1. MoAl2 (space group Fm-3m): PET-OMat-S (machine-learned potential) (remark: without LO-TO splitting) top optical phonon 265 cm-1
2. MnIn2Pd3O8 (space group P-1): PBE+U energy of formation -1.36 eV/atom
3. In2GaP2Sb (space group Imm2): DFT-PBEsol lowest optical phonon at the zone centre (negative if imaginary) 59.09 cm⁻¹
4. antiperovskite GaCr3N, (001) plane strained biaxially by +2%, remaining dimensions unchanged: DFT (LDA) density of states within about 0.2 eV of the Fermi level 1.043 states/eV per atom
5. TaSi2C3 (space group P3m1): DFT-PBE volume 11.8 Å³/atom
6. K2TaNbO6 (space group P4/mmm), +2% biaxial strain in the (001) plane, other dimensions held: DFT-PBEsol energy relative to the unstrained cell 14.38 meV/atom, mean in-plane stress, positive in tension 9.035 GPa
7. GaAlP2 (space group R3m): DFT-PBE elastic constant C33 162.9 GPa, elastic constant C44 43.34 GPa
8. Al2In2BN5 (space group R3m), at 6 GPa: PET-OMat-S (machine-learned potential) volume 11.4 Å³/atom
9. Al3GaZn2O8 (space group Cm), -1% [001] uniaxial strain: SevenNet-l3i5 (machine-learned potential) energy relative to the unstrained cell 0.470 meV/atom, uniaxial stress, positive in tension -1.461 GPa
10. SnSiGe2 (space group P3m1): PET-OMat-S (machine-learned potential) volume 25.8 Å³/atom
11. Pd6FeMn (space group P4/mmm): optB86b-vdW net moment 1.09 μB/atom
12. Mg3CdF8 (space group Cmmm), +3% uniaxial strain along [100]: vdW-DF mean electron mass 0.58 m_e
13. Ir2GdB2 (space group Fddd): PBE+U energy of formation -0.72 eV/atom
14. ZrPbS3 (space group Pnma), -2.4% biaxial strain parallel to (010): DFT-PBE volume 24.1 Å³/atom; vs observed: unstrained ZrPbS3 (Pnma): volume 23.63 Å³/atom (diffraction)
15. monoclinic sodium carbonate, -1% biaxial strain parallel to (010): DFT-r2SCAN longest distance from Na to its first shell of neighbours 3.190 Å, strain normal to the (010) plane 0.547 %
16. Sc2Ge2Te5 (space group P-3m1): rev-vdW-DF2 hole mass (harmonic mean over directions) 0.644 m_e